DFT results

## PtPbS2Se2 (space group Imm2, No. 44)
PET-OMat-S (machine-learned potential) results
remark: without LO-TO splitting
highest zone-center phonon frequency: 306 cm⁻¹

## CrMn2Ni intermetallic (space group P4/mmm, No. 123), uniaxially strained by +1.5% along [100]
PBEsol results
remark: doubtful; without LO-TO splitting
highest zone-center phonon frequency: 294 cm⁻¹

## SnRb2BrI3 (space group Immm, No. 71)
r2SCAN+D3(BJ)-ATM results
remark: without LO-TO splitting
highest zone-center phonon frequency: 106 cm⁻¹

## Ir4PdAuZn6 intermetallic (space group I4/mmm, No. 139), [001] axis strained by +2%, remaining dimensions unchanged
PBEsol results
remark: without LO-TO splitting
highest zone-center phonon frequency: 231 cm⁻¹

## TiAuAl2 (space group P4/mmm)
SevenNet-0 (machine-learned potential) results
remark: without LO-TO splitting
highest zone-center phonon frequency: 289 cm⁻¹

## yttrium nickel boride (YNiB2) (space group Amm2, No. 38), under 4 GPa pressure
MACE-MPA-0 (machine-learned potential) results
remark: without LO-TO splitting
highest zone-center phonon frequency: 932 cm⁻¹

## TiNbWAl (space group P4mm), at 5 GPa
HSE06 results
remark: without LO-TO splitting
highest zone-center phonon frequency: 329 cm⁻¹

## magnesium cadmium mercury selenide (MgCdHg2Se4) (space group I-42m, No. 121), [100] axis strained by +1.6%, remaining dimensions unchanged
HSE06 results
remark: without LO-TO splitting
highest zone-center phonon frequency: 263 cm⁻¹

## CaMn2P2 (space group P-3m1)
PBEsol results
remark: without LO-TO splitting
highest zone-center phonon frequency: 406 cm⁻¹

## CaAg3Ga2 (space group Cmmm), +1% biaxial strain in the (001) plane
HSE06 results
remark: without LO-TO splitting
highest zone-center phonon frequency: 205 cm⁻¹

## calcium yttrium silver sulfide (CaYAgS3) (space group C2/m, No. 12)
r²SCAN results
remark: without LO-TO splitting
highest zone-center phonon frequency: 323 cm⁻¹

## magnesium cadmium oxide (MgCd2O3) (space group P-3m1, No. 164)
PBEsol results
remark: without LO-TO splitting
highest zone-center phonon frequency: 496 cm⁻¹

## In3NaP2Te2 (space group P-4m2, No. 115), -3% (001) biaxial strain
HSE06 results
remark: without LO-TO splitting
highest zone-center phonon frequency: 332 cm⁻¹

## rubidium palladium sulfide (Rb2PdS2) (space group Immm, No. 71), uniaxially strained by +0.5% along [100]
PBEsol results
remark: without LO-TO splitting
highest zone-center phonon frequency: 318 cm⁻¹

## potassium sodium arsenide (K2NaAs) (space group F-43m, No. 216)
PBEsol results
remark: doubtful; without LO-TO splitting
highest zone-center phonon frequency: 151 cm⁻¹

## open-framework Si (Si24) (space group Cmcm), +0.8% uniaxial strain along [010]
HSE06 results
remark: without LO-TO splitting
highest zone-center phonon frequency: 539 cm⁻¹
measured: unstrained Si (Fd-3m): highest zone-centre phonon 520 cm⁻¹ (Raman scattering)

## Cu2CaSiSe2Te2 (space group C2, No. 5)
PET-MAD-S 1.6 (machine-learned potential) results
remark: without LO-TO splitting
highest zone-center phonon frequency: 390 cm⁻¹

## BaY2O4 (space group Cmcm)
HSE12s results
remark: without LO-TO splitting
highest zone-center phonon frequency: 598 cm⁻¹

## Hg2SeTe (space group P3m1, No. 156), uniaxially strained by +2.25% along [1-100]
Stillinger-Weber (force field) results
remark: without LO-TO splitting
highest zone-center phonon frequency: 206 cm⁻¹

## Ruddlesden-Popper Zn2K3F7, +2.4% biaxial strain in (100), no Poisson relaxation
PBEsol results
remark: without LO-TO splitting
highest zone-center phonon frequency: 401 cm⁻¹

## CsIF6 (space group R-3, No. 148)
LDA results
remark: without LO-TO splitting
highest zone-center phonon frequency: 549 cm⁻¹

## beryllium copper tin selenide (BeCu2SnSe4) (space group I-42m, No. 121), lattice parameters set to BeCu2SnS4 values
r²SCAN results
remark: without LO-TO splitting
highest zone-center phonon frequency: 658 cm⁻¹

## α-VIr (space group Cmmm), +1.2% uniaxial strain along [010]
r²SCAN results
remark: without LO-TO splitting
highest zone-center phonon frequency: 349 cm⁻¹

## MoP (space group P-6m2), +3% biaxial strain in the (11-20) plane
r²SCAN results
remark: without LO-TO splitting
highest zone-center phonon frequency: 385 cm⁻¹
measured: unstrained MoP (P-6m2): highest zone-centre phonon 409 cm⁻¹ (single crystal, Raman at room temperature)